Simulation summary

Stillinger-Weber (force field) gives Cd₂ZnSe₃ in #156 a Voigt–Reuss–Hill shear modulus of 30.11 GPa, a Hill-averaged Young's modulus of 77.00 GPa, a C11 of 107.9 GPa, a C12 of 39.78 GPa, a C13 of 32.84 GPa and a C33 of 96.37 GPa.
PBEsol gives Cu₂GaVSe₄ in #82 an average volume per atom of 21.4 Å^3/atom.
PBE gives LaYTa₂O₈ in #3 (+0.5% axial strain in the [010] direction) an effective mass of electrons of 1.82 mₑ.
PBEsol gives SnSiO₄ in #65 (-3% (001) biaxial strain, out-of-plane dimension fixed) (remark: without LO-TO splitting) a top zone-centre optical mode of 915 cm-1.
LDA predicts that NbVZn₆ in #123 has a near-Fermi-level density of states (DOS, window half-width ≈ 0.2 eV) of 0.440 states/eV per atom.
GW (G₀W₀@PBE) predicts that WMoTe4 in P-6m2 has a calculated band gap of 1.05 eV.
PBEsol predicts that Cd₅MgS₂Se₄ in #156 has an effective mass of electrons of 0.10 mₑ.
PBE predicts that InSb in #71 (-1% isotropic strain within the (100) plane) has an average volume per atom of 28.1 Å^3/atom. Experimentally, unstrained InSb (F-43m) has a volume of 34.12 Å³/atom (diffraction).
PBEsol gives Zn3HgSeSTe2 in P3m1 a mass per unit volume of 6.130 g/cm^3, an average nearest-neighbor distance ⟨dNN⟩ of 2.494 Å, a cell parameter a of 4.151 Å, a c-axis lattice parameter of 13.85 Å and a Zn-site bond length averaged over the 4 nearest neighbours of 2.524 Å.
HSE06 gives cuprite-type Ag₂O (-1.5% (001) biaxial strain, out-of-plane dimension fixed) a calculated lowest direct bandgap of 1.284 eV. In experiments on unstrained Ag2O (Pn-3m), the band gap is 1.2 eV (300 K).
PET-OMAD-S+D3(BJ) (machine-learned potential) predicts that Ta₂O₅ in #25 (+3% isotropic strain within the (100) plane) has an energy difference ΔE with respect to the unstrained lattice of 32.97 meV/atom and an average in-plane stress (σxx + σyy)/2 (tensile > 0) of 12.97 GPa.
PBE predicts that TiRe₁₂Mn₄Ru₁₂ in #217 has a formation enthalpy of -0.02 eV atom⁻¹.
SevenNet-l3i5 (machine-learned potential) predicts that MgZnAl₄O₈ in #216 (remark: without LO-TO splitting) has a top zone-centre optical mode of 739 cm-1.
PBEsol predicts that α-Fe2O3 in R-3c (remark: doubtful: the run may have ended in a false, metastable or unconverged electronic or spin state) has a maximum atom-resolved spin moment of 3.474 μ_B. When it is measured, the ordered moment is 4.9 μB (α, for Fe).
LDA predicts that wurtzite BeO has an average volume per atom of 6.6 Å^3/atom. Experiment gives it a volume of 6.90 Å³/atom (diffraction).
PW91 gives Li₂TaNbO₆ in #5 (under uniaxial strain of +3% in the [001] direction, other dimensions fixed) (remark: doubtful) an effective mass of electrons of 4.93 mₑ.
PBE gives LuF3 in P-3m1 (+1.2% biaxial strain in the (0001) plane) a strain along the (0001) plane normal of -0.169 %.
optB88-vdW gives LiAgCl₂ in #166 (+0.8% axial strain in the [11̄00] direction) a lowest q = 0 optical phonon frequency ν_opt (minus sign if imaginary) of 80.33 cm-1.
PBEsol gives Zr₂VW₃ in #65 (keeping the Ta₂VW₃ lattice) a near-Fermi-level density of states (DOS, window half-width ≈ 0.2 eV) of 0.971 states/eV per atom.
PET-MAD-S 1.6 (machine-learned potential) predicts that La₅N₄Sb in #12 has a formation enthalpy of -1.48 eV atom⁻¹.
SevenNet-0 (machine-learned potential) predicts that SbNbO₄ in #52 has an average volume per atom of 14.4 Å^3/atom. Experimentally, SbNbO4 (Pna21) has a volume of 13.47 Å³/atom (diffraction).
PBEsol gives NaBiTi₂O₆ in #146 (+0.8% axial strain in the [0001] direction) an energy difference ΔE with respect to the unstrained lattice of 0.362 meV/atom and a uniaxial stress (+ tensile, − compressive) of 1.234 GPa.
r2SCAN+rVV10 predicts that MnFePtCo in #47 has a total magnetic moment per atom of 0.00 μB/atom.
revPBE gives HfWTi₂O₈ in #21 (+3% (001) biaxial strain, out-of-plane dimension fixed) a total magnetic moment per atom of 0.16 μB/atom.
PBE predicts that MnGa in #123 (keeping the TiGa lattice) has a lowest q = 0 optical phonon frequency ν_opt (minus sign if imaginary) of 125.3 cm-1.
LDA predicts that MgHgSeTe in #25 has an average volume per atom of 29.5 Å^3/atom.
MACE-MPA-0 (machine-learned potential) predicts that PbZrO3 in Amm2 has an average volume per atom of 15.3 Å^3/atom. When it is measured, the volume is 14.36 Å³/atom (diffraction).
PBE predicts that Mn₆IrPt in #187 has a C33 of 574.4 GPa and a C44 of 159.5 GPa.
PBEsol gives TiWN2 in R-3m (at 4 GPa) a relative volume change of -1.136 %.
RPBE gives SnZnSe₂ in #140 a near-Fermi-level density of states (DOS, window half-width ≈ 0.4 eV) of 0.431 states/eV per atom.
HSE06+D3(BJ) gives Li₂O in #225 (+2.4% isotropic strain within the (110) plane) (remark: doubtful: it includes the strain energy of another functional's geometry) an energy difference ΔE with respect to the unstrained lattice of 17.91 meV/atom.
PBE predicts that Ga₄N₃As in #25 ([010]–[100] shear strain: +2.25%) has an average nearest-neighbor distance ⟨dNN⟩ of 2.052 Å, a minimum first-shell coordination distance d_min of N of 1.976 Å and a distance from N to its farthest first-shell neighbor of 2.055 Å.